First-principles data

r2SCAN+U run on MnPO4 [Pnma] finished: maximum integrated spin magnetization within an atomic sphere = 3.30 μ_B, energy of the lowest competing magnetic order relative to the lowest altermagnetic order = -2.2 meV per magnetic atom
r2SCAN+U run on TlFeW2O8 [P-3m1] finished: maximum integrated spin magnetization within an atomic sphere = 4.07 μ_B
r2SCAN+U run on MoCoBa₂O₆ [Fm-3m] finished: maximum integrated spin magnetization within an atomic sphere = 2.64 μ_B; vs lab value: ordered moment = 2 μB (for Co, 4 K, neutron diffraction)
r2SCAN+rVV10 run on Ag2Sc2USe6 [C2/m] finished: maximum integrated spin magnetization within an atomic sphere = 2.00 μ_B
r2SCAN meta-GGA run on ZnRuSbO6 [P42nm] finished: maximum integrated spin magnetization within an atomic sphere = 1.54 μ_B, energy of the lowest competing magnetic order relative to the lowest altermagnetic order = -9.9 meV per magnetic atom
r2SCAN+rVV10 run on NpMg₂Rb₃Se₆ [C2/m] finished: maximum integrated spin magnetization within an atomic sphere = 2.65 μ_B
r2SCAN meta-GGA run on Pd₃WTi₄ [P4/mmm] finished: maximum integrated spin magnetization within an atomic sphere = 0.67 μ_B
r2SCAN+U run on spinel CdFe2O4 [Fd-3m] finished: maximum integrated spin magnetization within an atomic sphere = 4.02 μ_B, energy of the lowest competing magnetic order relative to the lowest altermagnetic order = -7.9 meV per magnetic atom
r2SCAN+U run on Cu₂Ag₂AsO₆ [C2/m] finished: maximum integrated spin magnetization within an atomic sphere = 0.70 μ_B
r2SCAN meta-GGA run on Ga₂ZnFeBa [P4/mmm] finished: maximum integrated spin magnetization within an atomic sphere = 2.06 μ_B
r2SCAN meta-GGA run on Pt₂Pd₅Mn [Pbam] finished: maximum integrated spin magnetization within an atomic sphere = 4.14 μ_B, energy of the lowest competing magnetic order relative to the lowest altermagnetic order = -5.6 meV per magnetic atom
r2SCAN+rVV10 run on OsTlNaCl₆ [C2] finished: maximum integrated spin magnetization within an atomic sphere = 1.17 μ_B
r2SCAN+U run on CoSr₂BaF₈ [P2/m] finished: maximum integrated spin magnetization within an atomic sphere = 2.66 μ_B
r2SCAN meta-GGA run on Fe₂Ba₂As₂N [C2/m] finished: maximum integrated spin magnetization within an atomic sphere = 2.76 μ_B
r2SCAN meta-GGA run on Ga₃Pt₁₂Ni [P4/mmm] finished: maximum integrated spin magnetization within an atomic sphere = 1.14 μ_B
r2SCAN meta-GGA run on Y2WMnSi2C [Cm] finished: maximum integrated spin magnetization within an atomic sphere = 2.16 μ_B